Computed values

Formula	Symmetry	Case	Functional	Remark	Average volume per atom [Å^3/atom]	measured
Al₅Sb₃Se₃	Pmm2	-	PBE0	-	28.4	-
Al4AsSbBi2	P2/m	-	PET-MAD-S 1.6 (machine-learned potential)	-	23.4	-
ordered Ga₀.₇₅Al₀.₂₅Sb₀.₅As₀.₅	Amm2	-	r2SCAN	-	25.8	-
VRuCoSi₃	R3m	-	LDA	-	13.7	-
R-phase bismuth ferrite	-	+2% biaxial strain in the (10-10) plane	PET-OMat-S (machine-learned potential)	-	13.3	unstrained BiFeO3 (R3c): volume 12.40 Å³/atom (10 K, diffraction)
LuCuOS	Cmme	-	PBEsol	-	15.1	-
indium monoselenide	Pnnm	-	r2SCAN	-	27.8	-
Hf₂ZrN	Immm	-	PET-OMat-S (machine-learned potential)	-	17.7	-
CdGa2Se4	P-42m	-	PBEsol	-	25.3	CdGa2Se4 (I-4): volume 25.28 Å³/atom (diffraction)
BaZnGa₂Al	I4̄m2	-	optPBE-vdW	-	22.9	-
NbVMo₂	P4/mmm	-	PBEsol	-	15.2	-
B2 MnPd	Pm-3m	+2% biaxial strain in the (110) plane	HISS	not the ground state	16.1	unstrained MnPd (Pm-3m): volume 15.63 Å³/atom (diffraction)
ZrVI₆	P3̄1m	at 8 GPa	PET-OMat-S+D3(BJ) (machine-learned potential)	not the ground state	27.5	-
ScInCdSe₃	Cmcm	-	HSE06	doubtful: this method may have relaxed the cell to another structure than the given one	27.2	-
Zr₄O	Pm3̄m	-	MACE-MPA-0 (machine-learned potential)	-	19.0	-
CSi₃	P3m1	-	r2SCAN	-	14.7	-